DFT results

Ag$_{3}$Cd [P6$_{3}$/mmc, No. 194], -0.75% (0001) biaxial strain / r2SCAN / calculated band gap E$_{g}$: 0.00 eV
Ga$_{2}$SrBaCl$_{10}$ [Imm2, No. 44] / HSE06 / calculated band gap E$_{g}$: 3.79 eV
Al$_{8}$Cu$_{4}$U [I4/mmm, No. 139] / HSE06 / calculated band gap E$_{g}$: 0.00 eV
NbLu$_{2}$LiO$_{6}$ [P2$_{1}$/c, No. 14], +1.6% (010) biaxial strain / HSE06 / calculated band gap E$_{g}$: 5.20 eV
GaNbHfC [P$\bar{6}$m2, No. 187] / HSE06 / calculated band gap E$_{g}$: 0.00 eV
Ag$_{2}$B$_{2}$SSe$_{3}$ [C2, No. 5], C2-ordered, unlike-pair fraction 50% / HSE06 / calculated band gap E$_{g}$: 2.66 eV
Ni$_{3}$Ir$_{8}$ [C2/m, No. 12], P = 2.5 GPa / WC / calculated band gap E$_{g}$: 0.00 eV
NbAs [I41md] / BEEF-vdW / calculated band gap E$_{g}$: 0.00 eV [observed: band gap 0 eV (metallic, no gap)]
AgF$_{2}$ (silver difluoride) [Cmce, No. 64], +0.5% (010) biaxial strain / TM / calculated band gap E$_{g}$: 0.00 eV [observed: unstrained AgF2 (alpha-AgF2, Pbca): band gap 2.2 eV (ceramic, spectroscopic ellipsometry)]
Ni3P2 [P-4m2] / HSEsol+SOC / calculated band gap E$_{g}$: 0.00 eV
SnO [Pmn21], +4.5% shear strain between [100] and [001] / r²SCAN+D3(BJ) / calculated band gap E$_{g}$: 1.67 eV [observed: unstrained SnO (P4/nmm): band gap 0.7 eV (indirect, approximate)]
PdTa$_{2}$Sb$_{3}$ [P$\bar{4}$m2, No. 115] / HSE06 / calculated band gap E$_{g}$: 0.00 eV
InB$_{2}$NSb$_{2}$ [P3m1, No. 156] / HSE06 / calculated band gap E$_{g}$: 0.00 eV
Al$_{2}$SeS [P2$_{1}$/m, No. 11], in the Ga$_{2}$SeS lattice / HSE06+D3(BJ) / calculated band gap E$_{g}$: 1.89 eV
MoW$_{5}$Nb [Fmm2, No. 42], +2.25% (001) biaxial strain / optB88-vdW / calculated band gap E$_{g}$: 0.00 eV
Ag$_{4}$SiGeS$_{6}$ [P1, No. 1] / mBJ / calculated band gap E$_{g}$: 1.74 eV
tetradymite Bi$_{2}$Te$_{2}$S, +2.25% shear deformation between [1$\bar{1}$00] and [0001] / LAK / calculated band gap E$_{g}$: 0.77 eV [observed: unstrained Bi2Te2S (R-3m): band gap 0.22 eV (polycrystal, from the Seebeck coefficient against temperature)]
C$_{3}$I$_{3}$N$_{3}$ [R$\bar{3}$c, No. 167], P = 3 GPa / r²SCAN+D3(BJ) / calculated band gap E$_{g}$: 2.47 eV
SnBrI [Pnma, No. 62], +0.5% (001) biaxial strain / GW (G0W0@HSE06) / calculated band gap E$_{g}$: 3.61 eV
PdV$_{4}$ [Fmmm, No. 69], P = 4 GPa / r2SCAN / calculated band gap E$_{g}$: 0.00 eV
AgCdHgBSe4 [I-4] / evGW0@r²SCAN / calculated band gap E$_{g}$: 0.77 eV
alpha-carbon monoxide / HSE06+D3 / calculated band gap E$_{g}$: 8.04 eV
K$_{4}$RbCsCl$_{6}$ [C2/m, No. 12] / PBEsol / calculated band gap E$_{g}$: 4.96 eV
SnF$_{4}$ (tin tetrafluoride) [C2/c, No. 15] / r²SCAN+D3(BJ) / calculated band gap E$_{g}$: 3.58 eV